DFT results

Task: estimate the MACE-MPA-0+D3(BJ) (machine-learned potential) result for lead zirconate titanate 50/50 (Pb2ZrTiO6) (space group Cm, No. 8).
Answer: bulk modulus 111 GPa
As measured, PbZr0.5Ti0.5O3 (alloy) has a bulk modulus of 76 GPa (ceramic, sample possibly porous).

Q: What does DFT (PBEsol) give for tetragonal tungstia (space group P4/nmm, No. 129) (biaxial ε_∥ = -3%, (001) plane)?
A: The volume is 13.6 Å³/atom.
In experiments on unstrained WO3 (P4/nmm), the volume is 13.83 Å³/atom (diffraction).

Task: estimate the DFT (PBEsol) result for silicon(IV) oxide (SiO2) (space group Ima2, No. 46) (biaxial ε_∥ = -1%, (001) plane).
Answer: volume 17.8 Å³/atom
In experiments on unstrained SiO2 (P3121), the volume is 12.62 Å³/atom (diffraction).

Q: What does DFT (PBEsol) give for Co6 Ge3 Mg1 Si3 (space group P-6m2, No. 187) (biaxial ε_∥ = -2.4%, (0001) plane)?
A: The density of states within about 0.4 eV of the Fermi level is 0.554 states/eV per atom.

Task: estimate the HSE06 hybrid DFT result for Nb2 O10 Ta1 V1 (space group Pm, No. 6).
Answer: calculated band gap 3.05 eV

Task: estimate the DFT-LDA result for a 2D sheet of gallium chloride (GaCl3) (remark: doubtful).
Answer: hole mass (harmonic mean over directions) 0.879 m_e

Task: estimate the DFT-LDA result for niobium(III) nitride (NbN) (space group P63/mmc, No. 194) (with the lattice vectors of HfN) (remark: doubtful).
Answer: mean Fermi velocity 4.909 10⁵ m/s

Task: estimate the DFT (PBE) result for La1 Pd2 Si2 (space group I4/mmm, No. 139).
Answer: resistivity times mean free path, ρλ (along c) 8.500 10⁻¹⁶ Ω m²

Task: estimate the HSE06@PBE result for a 2D sheet of Br4 Hg1 Zn1.
Answer: calculated band gap 3.20 eV

Q: What does r2SCAN meta-GGA give for Hf1 N2 Zr1 (space group P4/mmm, No. 123)?
A: The elastic constant C13 is 117.4 GPa, the elastic constant C33 is 591.5 GPa, the elastic constant C44 is 128.1 GPa, the Poisson's ratio (Hill average) is 0.253, the longitudinal speed of sound in a polycrystal is 6.867 km/s and the transverse speed of sound in a polycrystal is 3.946 km/s.

Task: estimate the HSE06@PBE result for a 2D sheet of Ge1 S1 Se1 Sn1 (uniaxial strain of +1% parallel to the shortest primitive vector).
Answer: ionization potential 4.87 eV

Q: What does GFN1-xTB (tight binding) give for Mo1 S4 Zr1 (space group P-6m2, No. 187) (biaxial ε_∥ = +2%, (0001) plane) (remark: doubtful: it relaxed to a cell whose proportions differ from the given one's by over 8%)?
A: The energy relative to the unstrained cell is 8.255 meV/atom and the mean in-plane stress, positive in tension is 3.251 GPa.

Q: What does PBE0@PBE give for Al4 Ca1 Mg1 O8 (space group F-43m, No. 216)?
A: The calculated smallest direct gap is 7.226 eV.

Task: estimate the DFT (PBE) result for ZrHfO4 (space group P21) (on the lattice of ZrTiO4) (remark: doubtful).
Answer: hole mass (harmonic mean over directions) 2.072 m_e

Task: estimate the optB88-vdW result for Sr2HfPbO6 (space group C2/m).
Answer: volume 14.7 Å³/atom

Task: estimate the DFT (PBEsol) result for metallic silver (Ag) (space group Cmcm, No. 63) (remark: doubtful).
Answer: energy relative to the fcc structure 115.4 meV/atom

Q: What does DFT-LDA give for S2 Se1 Sn2 Te1 (space group P3m1, No. 156) (P3m1 configuration, 10% heteroatomic pairs)?
A: The calculated band gap is 0.00 eV.

Task: estimate the GFN1-xTB (tight binding) result for Bi2 Sn1 Te4 (space group Cccm, No. 66).
Answer: energy relative to the I-4m2 order 17.25 meV/atom

Q: What does r²SCAN+rVV10 give for Ca1 O6 Pb1 Zr2 (space group P4/mmm, No. 123)?
A: The volume is 14.0 Å³/atom.

Task: estimate the LAK result for Cu1 Ga1 O4 Si1 (space group C2/m, No. 12) (remark: doubtful).
Answer: hole mass (harmonic mean over directions) 3.528 m_e

Q: What does DFT (PBE) give for Mo5Ag (space group P2/m)?
A: The formation energy is 0.23 eV/atom.

Task: estimate the GFN1-xTB (tight binding) result for ZrSi3C4 (space group P3m1) (remark: doubtful).
Answer: electron effective mass 2.29 m_e

Task: estimate the PET-MAD-S 1.6 (machine-learned potential) result for Cd2 Mg1 O6 Zn3 (space group C222, No. 21) (biaxial ε_∥ = -0.5%, (010) plane).
Answer: volume 13.1 Å³/atom

Task: estimate the DFT (PBEsol) result for Cd1 O2 Zn1 (space group P3m1, No. 156).
Answer: lattice constant a 3.385 Å, lattice constant c 16.87 Å, density 6.242 g/cm³, mean distance to the nearest neighbour 2.048 Å, shortest distance from Cd to its first shell of neighbours 2.159 Å and longest distance from Cd to its first shell of neighbours 2.205 Å

Q: What does MS2 give for Hg1 Li1 Mg1 Nd1 (space group F-43m, No. 216) (remark: not the ground state)?
A: The magnetic moment is 1.04 μB/atom.

Q: What does PW91 give for Cd1 F8 Sr3 (space group C2/m, No. 12)?
A: The electron effective mass is 0.66 m_e.

Task: estimate the PET-OMat-S (machine-learned potential) result for C1 Hf2 N2 Zr1 (space group P-3m1, No. 164).
Answer: elastic constant C44 165.2 GPa, Poisson's ratio (Hill average) 0.242, longitudinal speed of sound in a polycrystal 6.286 km/s, transverse speed of sound in a polycrystal 3.668 km/s and elastic Debye temperature 527.3 K

Q: What does r2SCAN meta-GGA give for Au5 Rb1 (space group P6/mmm, No. 191) (with the lattice vectors of KAu5)?
A: The density of states within about 0.2 eV of the Fermi level is 0.201 states/eV per atom.

Task: estimate the DFT (PBE) result for Ba1 Ca1 O6 Zr2 (space group Imm2, No. 44) (-1.5% [100] uniaxial strain).
Answer: longest distance from O to its first shell of neighbours 2.151 Å and mean transverse strain 0.403 %

Task: estimate the DFT (PBE) result for CeLaTa2S2 (space group P4mm).
Answer: density 8.092 g/cm³, mean distance to the nearest neighbour 2.763 Å, lattice constant a 3.900 Å, lattice constant c 9.514 Å and mean distance from the S site to its first shell of neighbours 2.821 Å

Q: What does MACE-MPA-0 (machine-learned potential) give for Al1 C1 Ta1 Ti1 (space group R3m, No. 160)?
A: The volume is 14.5 Å³/atom.

Q: What does DFT (PBEsol) give for ZrTe (space group Fm-3m)?
A: The density is 7.498 g/cm³, the mean distance to the nearest neighbour is 2.894 Å, the lattice constant a is 5.787 Å and the mean distance from the Te site to its 6 nearest neighbours is 2.894 Å.